[r2SCAN meta-GGA] Bi2Ge2S7 [C2/m]: calculated band gap = 0.70 eV
[DFT (PBEsol)] Ag2SnTiTe4 [Fmm2]: volume = 32.3 Å³ per atom
[DFT (PBEsol)] ordered AgAl0.5Ga0.5Se2 [I-4], -1.6% biaxial strain in the (001) plane: hole mass (harmonic mean over directions) = 0.223 m_e, energy relative to the unstrained cell = 2.297 meV/atom, mean in-plane stress, positive in tension = -0.939 GPa
[rVV10] Ge2H6O2S [Cmcm]: bulk modulus = 10 GPa
[PET-OMAD-S (machine-learned potential)] ordered Cd0.375Zn0.625S0.5Se0.5 [P3m1]: elastic constant C44 = 19.46 GPa, Poisson's ratio (Hill average) = 0.333, longitudinal speed of sound in a polycrystal = 4.293 km/s, transverse speed of sound in a polycrystal = 2.148 km/s, elastic Debye temperature = 253.0 K
[DFT (PBEsol)] W2RuCo3 [R-3m]: calculated band gap = 0.00 eV
[DFT (PBEsol)] IrCoZn6 [Pmm2]: volume = 12.9 Å³ per atom
[DFT (PBEsol)] Rb2CuTlF6 [Fm-3m]: net moment = 0.03 μB per atom
[DFT (PBEsol)] Co4Cu5Ni [P2/m], +1.6% uniaxial strain along [100]: net moment = 0.70 μB per atom
[M06] NaAs3O4I2 [Amm2], at 8 GPa: calculated smallest direct gap = 2.993 eV
[r2SCAN meta-GGA] Ti5Co7 [P-3m1] (remark: doubtful): density of states within about 0.4 eV of the Fermi level = 1.111 states/eV per atom, spin polarisation near the Fermi level = -28.74 %, largest spin moment on one atom = 1.554 μB
[DFT (PBEsol)] LaY4 [R-3m]: bulk modulus = 39 GPa
[SevenNet-l3i5 (machine-learned potential)] VAu [P4/mmm], +1.5% uniaxial strain along [001]: volume = 15.8 Å³ per atom
[rSCAN] Y4IrSe3 [Cmmm] (remark: doubtful: it includes the strain energy of another functional's geometry): energy of formation = -1.78 eV per atom
[G0W0+BSE] Na2MnF6 [P-31m], spins alternating (11-20) planes: binding energy of the lowest direct exciton = 5.226 eV, energy of the lowest bright exciton = 5.191 eV
[non-SCC DFTB+LJ (tight binding)] C10H22 [P-1], at 2 GPa (remark: doubtful): mean electron mass = 6.22 electron masses
[EAM (force field)] Ag8Cu [C2/m], +1.5% biaxial strain in the (100) plane: energy relative to the unstrained cell = 3.652 meV/atom, mean in-plane stress, positive in tension = 2.312 GPa
[HSE06 hybrid DFT] ZrNbGaC [P3m1], P3m1 order with 33% unlike pairs (remark: doubtful: it includes the strain energy of another functional's geometry): energy of formation = -0.78 eV per atom
[HSE06 hybrid DFT] wurtzite-stannite Cu2ZnSiS4, -0.75% uniaxial strain along [001]: lattice constant a = 7.357 Å, lattice constant b = 6.483 Å, lattice constant c = 6.106 Å, density = 3.978 g/cm³, mean distance to the nearest neighbour = 2.199 Å, shortest distance from Zn to its first shell of neighbours = 2.326 Å [expt.: Cu2ZnSiS4 (Pmn21): a = 7.437, b = 6.4, c = 6.139 Å (single crystal, 296 K, single-crystal X-ray diffraction, on the paper's own axes); unstrained Cu2ZnSiS4 (orthorhombic, Pmn21): density 3.964 g/cm³ (calculated from X-ray cell)]
[HSE06 hybrid DFT] Ag6HgGa [P4/mmm]: energy of formation = -0.01 eV per atom
[r2SCAN+D3(BJ)] Hf4TaS9Te [P3m1] (remark: doubtful: it includes the strain energy of another functional's geometry): energy of formation = -1.64 eV per atom
[r2SCAN meta-GGA] HfScRu [Pmmm], +0.75% uniaxial strain along [010]: volume = 18.8 Å³ per atom
[HSE06 hybrid DFT] Zr4BN3 [Pm-3m], at 2 GPa: density of states within about 0.2 eV of the Fermi level = 0.270 states/eV per atom
[SevenNet-0 (machine-learned potential)] ScMnIr4 [F-43m] (remark: not the ground state): shear modulus (Hill average) = 53.04 GPa, Young's modulus (Hill average) = 147.6 GPa, elastic constant C11 = 263.4 GPa, elastic constant C12 = 206.8 GPa, elastic constant C44 = 80.60 GPa, Poisson's ratio (Hill average) = 0.391
[rev-vdW-DF2] NaHSe [P4mm]: volume = 25.2 Å³ per atom
[r2SCAN meta-GGA] MgZn2S3 [P-3m1]: calculated band gap = 0.74 eV
[DFT (PBEsol)] Nb3FeCu [Fmmm], on the lattice of Zr3FeCu: density of states within about 0.2 eV of the Fermi level = 1.260 states/eV per atom
[MACE-MPA-0 (machine-learned potential)] Y2AsSb [P3m1]: energy of formation = -1.29 eV per atom
[EAM (force field)] Fe3Cu2 [P-3m1] (remark: without LO-TO splitting): top optical phonon = 271 cm⁻¹
[PET-OMat-S (machine-learned potential)] LaCu2AsP [Cmmm]: energy of formation = -0.69 eV per atom
[r2SCAN meta-GGA] ZnTiH6 [R-3m]: calculated band gap = 0.00 eV
[r2SCAN meta-GGA] Mg2ZrPbO6 [R3]: density = 6.258 g/cm³, mean distance to the nearest neighbour = 2.052 Å, lattice constant a = 5.336 Å, lattice constant c = 14.30 Å, mean distance from the Pb site to its 6 nearest neighbours = 2.199 Å